Calculated properties

ZrSnS$_{4}$ (zirconium tin sulfide) (space group No. 12) by rVV10 => V/N 23.5 Å³ per atom
Tl2Te3 (space group C2/c) by MACE-MPA-0 (machine-learned potential) => V/N 35.5 Å³ per atom [observed: Tl2Te3 (Cc): volume = 32.91 Å³/atom (diffraction)]
CuAgAl2S2Te2 (space group P1) by DFT-PBEsol => V/N 23.4 Å³ per atom
WC-type VN (space group No. 187) by DFT-r2SCAN => V/N 8.5 Å³ per atom [observed: VN (Fm-3m): volume = 8.79 Å³/atom (diffraction)]
VNi$_{3}$ intermetallic (space group No. 194) by HSEsol => V/N 10.5 Å³ per atom [observed: VNi3 (I4/mmm): volume = 11.14 Å³/atom (diffraction)]
TaSe$_{2}$H (space group No. 8) by DFT (LDA) => V/N 16.1 Å³ per atom
BaPdP (barium palladium phosphide) (space group No. 109) by PET-MAD-S 1.6 (machine-learned potential) => V/N 24.1 Å³ per atom
InAl$_{4}$P$_{2}$As$_{3}$ (space group No. 44) by DFT-PBEsol => V/N 22.8 Å³ per atom
CaAu$_{2}$Si$_{2}$ (calcium gold silicide) (space group No. 139) by PET-OMat-S (machine-learned potential) => V/N 19.4 Å³ per atom [observed: volume = 18.70 Å³/atom (diffraction)]
CdHgZn$_{6}$TeSe$_{7}$ (space group No. 8) by DFT-r2SCAN => V/N 25.0 Å³ per atom
Ca$_{2}$SnS$_{4}$ (calcium tin sulfide) (space group No. 55) by r2SCAN+D3(BJ) => V/N 22.4 Å³ per atom
La$_{2}$SnO$_{5}$ (lanthanum tin oxide) (space group No. 55) by PBEsol+D3 => V/N 13.3 Å³ per atom
Zr$_{2}$TiAl$_{3}$ intermetallic (space group No. 194) by EAM (force field) => V/N 18.8 Å³ per atom
Zr$_{2}$TaSi$_{2}$ (zirconium tantalum silicide) (space group No. 127) by LAK => V/N 18.1 Å³ per atom
Ac$_{2}$S$_{2}$Te (space group No. 164) by PET-OMat-S (machine-learned potential) => V/N 33.6 Å³ per atom
Rb$_{2}$PdSe$_{2}$ (rubidium palladium selenide) (space group No. 71) by DFT-r2SCAN => V/N 29.6 Å³ per atom